PET-OMat-S (machine-learned potential) run on MgZn₂Se₃ in No. 119, -2% biaxial strain in the (001) plane finished: mean lattice thermal conductivity at 300 K = 11.84 W/(m K), lattice thermal conductivity across the c axis at 300 K = 13.18 W/(m K), mean lattice thermal conductivity at 300 K with a single isotope of each element = 12.38 W/(m K) [measured: unstrained MgZn2Se3 (alloy, P63mc): thermal conductivity 2.287 W/(m K) (295 K, photopyroelectric calorimetry)]
PET-OMAD-S+D3(BJ) (machine-learned potential) run on zinc blende gallium(III) phosphide in No. 216 finished: mean lattice thermal conductivity at 300 K = 104.2 W/(m K), mean lattice thermal conductivity at 300 K with a single isotope of each element = 118.0 W/(m K) [measured: thermal conductivity 75.2 W/(m K) (300 K)]
PET-OMat-S (machine-learned potential) run on Cd₅MgSe₄Te₂ in No. 156 finished: mean lattice thermal conductivity at 300 K = 2.720 W/(m K), lattice thermal conductivity across the c axis at 300 K = 2.984 W/(m K), lattice thermal conductivity along the c axis at 300 K = 2.191 W/(m K), mean lattice thermal conductivity at 300 K with a single isotope of each element = 2.764 W/(m K)
r²SCAN run on NaMgTeI in P3m1 finished: mean lattice thermal conductivity at 300 K = 1.422 W/(m K), lattice thermal conductivity across the c axis at 300 K = 1.584 W/(m K), lattice thermal conductivity along the c axis at 300 K = 1.097 W/(m K), mean lattice thermal conductivity at 300 K with a single isotope of each element = 1.442 W/(m K)